Simulation summary

DFT (r2SCAN) gives Co5Ag6Cu (space group P3m1, #156) (biaxially strained by -3.6% in the (10-10) plane, cell otherwise fixed) a magnetic moment of 0.8 μB per atom. HSE06@PBE predicts that Na2CaSnO4 (space group C2/m, #12) (under biaxial strain of -1.6% in the (010) plane) has a calculated smallest direct gap of 3.918 eV. MS2 gives a 2D form of TaMoSe4 a work function of 5.6 eV. PET-OMat-S (machine-learned potential) predicts that CsCl-type titanium nickelide has a longitudinal speed of sound in a polycrystal of 5.502 km/s, a transverse speed of sound in a polycrystal of 2.233 km/s and an elastic Debye temperature of 315.6 K. In experiments on TiNi (P21/m), the Debye temperature is 356.5 K (polycrystal, calorimetric, relaxation calorimetry). PW91 predicts that a sheet of SnBiSbTe4 has an electron affinity of 4.5 eV. PET-OMat-S (machine-learned potential) gives TiMoN2 (space group P-3m1, #164) (under biaxial strain of +0.5% in the (0001) plane) a volume of 10 Å³ per atom. PET-OMAD-S+D3(BJ) (machine-learned potential) predicts that Cu3VSe2S2 (space group Cmm2, #35) (under biaxial strain of +1.2% in the (010) plane) has an energy relative to the unstrained cell of 1.380 meV/atom and a mean in-plane stress, positive in tension of 1.003 GPa. PW91 gives fcc nickel (remark: doubtful) a magnetic moment of 0.6 μB per atom. As measured, it has a saturation moment per atom of 0.61 μB (fcc, 0 K). SevenNet-0 (machine-learned potential) predicts that InAlPAs (space group P3m1, #156) has a formation energy of -0.4 eV per atom. DFT (PBEsol) gives lithium metaniobate (space group C2/m, #12) a calculated smallest direct gap of 3.692 eV. Experimentally, LiNbO3 (R3c) has a smallest direct gap of 3.9 eV (single crystal, 298 K, direct transition). DFT (PBE) gives Na2NiTiO4 (space group P2/m) (+1.5% biaxial strain in the (100) plane, other dimensions held) a largest spin moment on one atom of 1.555 μB, an energy relative to the unstrained cell of 3.564 meV/atom and a mean in-plane stress, positive in tension of 3.973 GPa. HSE06@PBE gives GeSiO4 (space group P-42_1m, #113) (ε = +1.5% along [001], all other strain components zero) a calculated band gap of 4.7 eV. GW (G₀W₀@PBE) gives zinc-blende GaAs (space group F-43m) (-1% uniaxial strain along [111]) a calculated band gap of 1.0 eV. Experiment gives unstrained GaAs (cubic, F-43m) a band gap of 1.4 eV (298 K). CHGNet 0.3.0 (machine-learned potential) predicts that ZrNbCN (space group P4/mmm, #123) (-1.5% [001] uniaxial strain) (remark: without LO-TO splitting) has a highest zone-center phonon of 497 cm⁻¹. vdW-DF-C09 predicts that MnHg2Sn2 (space group Fmmm, #69) has a magnetic moment of 0.2 μB per atom. DFT (PBE) gives CoNiCu (space group Fmm2, #42) a volume of 11 Å³ per atom. DFT (PBEsol) gives Fe3NiB4 (space group Pm, #6) a volume of 8 Å³ per atom. HSE06@PBE gives Mg2ZnO3 (space group P-3m1, #164) (+1.6% [0001] uniaxial strain) a calculated band gap of 4.9 eV. MACE-MPA-0 (machine-learned potential) gives Mg2AsBr (space group R-3m, #166) a shear modulus (Hill average) of 12.90 GPa, a Young's modulus (Hill average) of 35.13 GPa, an elastic constant C11 of 84.44 GPa, an elastic constant C12 of 32.19 GPa, an elastic constant C13 of 19.24 GPa and an elastic constant C33 of 73.01 GPa. PET-OMat-S+D3(BJ) (machine-learned potential) predicts that In2Ga6Se5S3 (space group P3m1, #156) (under biaxial strain of -1.5% in the (0001) plane) has a volume of 24 Å³ per atom. DFT (PBE) gives In2Al2AsPSb2 (space group Pmm2) (-3% uniaxial strain along [100]) a lattice constant a of 4.172 Å, a lattice constant b of 4.380 Å, a lattice constant c of 12.46 Å, a density of 4.616 g/cm³, a mean distance to the nearest neighbour of 2.570 Å and a shortest distance from In to its first shell of neighbours of 2.623 Å. EAM (force field) gives PtAgCuAl (space group F-43m, #216) a lowest optical phonon at the zone centre (negative if imaginary) of 113.3 cm⁻¹. DFT (PBEsol) predicts that hexagonal tantalum diboride has a volume of 9 Å³ per atom. Measurements on TaB2 (P6/mmm) find a volume of 8.93 Å³/atom (diffraction). DFT-LDA gives a 2D form of PbPSe3 an ionization energy of 5.8 eV. DFT-LDA gives Hg4Te3Se (space group P-43m, #215) (remark: without LO-TO splitting) a highest zone-center phonon of 158 cm⁻¹. GFN1-xTB (tight binding) predicts that SnSi7 (space group P3m1, #156) (under biaxial strain of -1% in the (0001) plane) has a density of states within about 0.2 eV of the Fermi level of 0.113 states/eV per atom, an energy relative to the unstrained cell of 2.404 meV/atom and a mean in-plane stress, positive in tension of -1.548 GPa. DFT (PBEsol) gives a 2D form of MoSeTe (both in-plane lattice constants changed by +2.4%) a mean distance to the nearest neighbour of 2.604 Å, a height between the outermost atoms of 3.416 Å, a shortest distance from Se to its first shell of neighbours of 2.548 Å and a longest distance from Se to its first shell of neighbours of 2.548 Å. DFT (PBEsol) predicts that Mn2CoNiP2 (space group Pmn2_1, #31) (under biaxial strain of +1.5% in the (001) plane) has a magnetic moment of 0.9 μB per atom. rev-vdW-DF2 predicts that In2Ga2SSe3 (space group P3m1, #156) has a calculated band gap of 0.5 eV. PBE+D3(BJ) predicts that SnSiC2 (space group P6_3mc, #186) (biaxially strained by -2.4% in the (0001) plane, cell otherwise fixed) has a calculated smallest direct gap of 2.338 eV. PET-OMat-S (machine-learned potential) gives Ga2PAs (space group P-4m2) (on the lattice of In2PAs) (remark: without LO-TO splitting) a highest zone-center phonon of 249 cm⁻¹. DFT (PBE) predicts that Sn2Si4C5Ge (space group P3m1, #156) (under biaxial strain of -1.5% in the (0001) plane) has a strain normal to the (0001) plane of 1.325 %.